monoclinic Ag4HgGe2S7 (No. 9)
functional: HSE
calculated smallest direct gap: 1.73 eV
calculated Eg (with SOC): 1.65 eV

Ca3Ta4O12F2 (R-3m)
functional: HSE
calculated smallest direct gap: 5.37 eV

SnGeSe2 (Pmc21)
functional: HSE
calculated smallest direct gap: 1.48 eV

stephanite (Ag5SbS4)
functional: r2SCANh
calculated smallest direct gap: 1.60 eV
calculated Eg (with SOC): 1.56 eV
D_calc: 6.15 g/cc
energy relative to competing phases: 6 meV/atom
measured: band gap 1.62 eV (stephanite, powder, diffuse reflectance spectroscopy), density 6.26 g/cm³ (stephanite, from specific gravity)

monoclinic Na2ZrTe3 (No. 12)
functional: HSE
calculated smallest direct gap: 1.51 eV
calculated Eg (with SOC): 1.00 eV

trigonal Mg3BiSb (No. 156)
functional: HSE
calculated smallest direct gap: 1.03 eV

triclinic CaZrGeO5 (No. 2)
functional: HSEsol
calculated smallest direct gap: 5.70 eV
D_calc: 4.53 g/cc
energy relative to competing phases: 18 meV/atom

tetragonal SrCuF4 (No. 140)
functional: HSE
calculated smallest direct gap: 5.63 eV

orthorhombic Na2CdS2 (No. 72)
functional: HSE
calculated smallest direct gap: 2.75 eV

rhombohedral TlBiO3 (No. 161)
functional: rev-vdW-DF2
calculated smallest direct gap: 1.56 eV

cubic Y3Fe2Ga3O12 (No. 230)
functional: r2SCAN+U
calculated smallest direct gap: 3.00 eV
calculated Eg (with SOC): 3.00 eV

orthorhombic SrZn2O3 (No. 31)
functional: HSE
calculated smallest direct gap: 3.24 eV

orthorhombic In(SH)S (No. 31)
functional: HSE
calculated smallest direct gap: 1.95 eV
calculated Eg (with SOC): 1.95 eV

monoclinic Cs2Mg3SnP4 (No. 8)
functional: HSE
calculated smallest direct gap: 0.78 eV
calculated Eg (with SOC): 0.78 eV
D_calc: 3.45 g/cc
energy relative to competing phases: 15 meV/atom

rhombohedral Mg2InTaO6 (No. 146)
functional: HSE
calculated smallest direct gap: 5.64 eV
calculated Eg (with SOC): 5.48 eV

tetragonal Ag6SiO4(SO4) (No. 141)
functional: r2SCANh
calculated smallest direct gap: 0.80 eV
D_calc: 6.38 g/cc
energy relative to competing phases: -12 meV/atom